SrAg2S2 (P-3m1) by LDA → calculated lowest direct bandgap 0.591 eV
CsBiSeTe (R3m) by HSEsol → calculated lowest direct bandgap 1.913 eV
MgV2O6 (C2/m), -1.6% biaxial strain in the (010) plane by r²SCANh → calculated lowest direct bandgap 4.025 eV
Bi3SbSe6 (R3m) by rVV10 (remark: doubtful: the gap is so narrow that the bands may be crossed or inverted) → calculated lowest direct bandgap 0.037 eV
GeSi7 (P3m1) by HSE06 → calculated lowest direct bandgap 1.500 eV
Ba3Ca3Bi2SbH3 (R32) by HSE06 → calculated lowest direct bandgap 1.228 eV
InNbO4 (indium niobate) (F-43m) by DD-RSH-CAM → calculated lowest direct bandgap 8.882 eV
Mg2Pb4S5Se (Pmm2) by HSE06 → calculated lowest direct bandgap 1.505 eV
Ag2CdSiS4 (Pmn21), +1.6% biaxial strain in the (010) plane by LDA → calculated lowest direct bandgap 0.832 eV [lab value: unstrained Ag2CdSiS4 (Pmn21): band gap 2.56 eV (powder, diffuse reflectance)]
CdAlBiTe (R3m) by HSE06 → calculated lowest direct bandgap 0.579 eV
monoclinic gallium oxide by evGW0@r²SCAN → calculated lowest direct bandgap 4.751 eV [lab value: smallest direct gap 4.76 eV (β, monoclinic)]
LaSbO4 (lanthanum orthoantimonate) (I41/a) by HSE06 → calculated lowest direct bandgap 4.680 eV
NaH4WNS4 (I-4) by evGW0@r²SCAN → calculated lowest direct bandgap 4.004 eV
Bi4SeTe5 (R-3m) by HSE06 → calculated lowest direct bandgap 0.713 eV
BaAl2O4 (barium aluminate) (Ama2) by LDA → calculated lowest direct bandgap 3.817 eV [lab value: BaAl2O4 (P63): optical gap 6.5 eV (roughly, at 10 K, by ultraviolet excitation spectroscopy, on a powder)]
HfO2 (hafnium oxide) (P42/nmc), under 2.5 GPa by GLLB-SC → calculated lowest direct bandgap 7.946 eV [lab value: HfO2 (monoclinic, P21/c) at ambient pressure: smallest direct gap 5.61 eV (powder, 300 K, diffuse reflectance)]
SrCaGe2Se4 (P2/m) by DD-r²SCANH → calculated lowest direct bandgap 2.119 eV
TaPO5 (P4/nmm), at 5 GPa by TASK → calculated lowest direct bandgap 5.414 eV
YSH (P-6m2) by HSE06 → calculated lowest direct bandgap 3.058 eV
BaLaZnNbO6 (P1) by HSE06 → calculated lowest direct bandgap 4.961 eV, GH 60.24 GPa, modulus of elasticity (Hill average) 158.4 GPa, VRH Poisson's ratio 0.315, longitudinal sound velocity vl (polycrystalline) 5.779 km s⁻¹, polycrystalline transverse sound velocity 3.006 km s⁻¹
Ga4P3As (P-43m) by HSE06 → calculated lowest direct bandgap 1.953 eV
In2GaAlN4 (P-42m) by PBEsol+D3(BJ) → calculated lowest direct bandgap 0.760 eV
Cs2HgGeSe4 (I-42m) by B1WC → calculated lowest direct bandgap 2.595 eV
Zr3GeO8 (P-43m), using the Zr3SnO8 cell parameters by PBE0 → calculated lowest direct bandgap 6.308 eV
BiSAt (P21/m), +3% uniaxial strain along [100] by PBE0 → calculated lowest direct bandgap 2.758 eV
K2CaCl4 (C2/m), biaxial ε∥ = -1%, (010) plane by PBEsol → calculated lowest direct bandgap 5.073 eV
MgZn3Te4 (P3m1) by HSE06 → calculated lowest direct bandgap 2.229 eV [lab value: MgZn3Te4 (alloy, F-43m): band gap 2.4 eV (UV-vis-NIR transmittance)]
Cd8Se5Te3 (P3m1) by PBEsol (remark: doubtful: the gap is so narrow that the bands may be crossed or inverted) → calculated lowest direct bandgap 0.051 eV
LaBiAl2O6 (R3), biaxial ε∥ = +1%, (0001) plane by HSE06 → calculated lowest direct bandgap 4.653 eV
LuWN3 (R3c) by DD-r²SCANH → calculated lowest direct bandgap 2.559 eV
SnSi7 (R3m), on the lattice of GeSi7 by HSE06 (remark: doubtful) → calculated lowest direct bandgap 1.064 eV
MgZnIn4O8 (F-43m), uniaxial [111] strain of -1.5% by HSE06 → calculated lowest direct bandgap 3.261 eV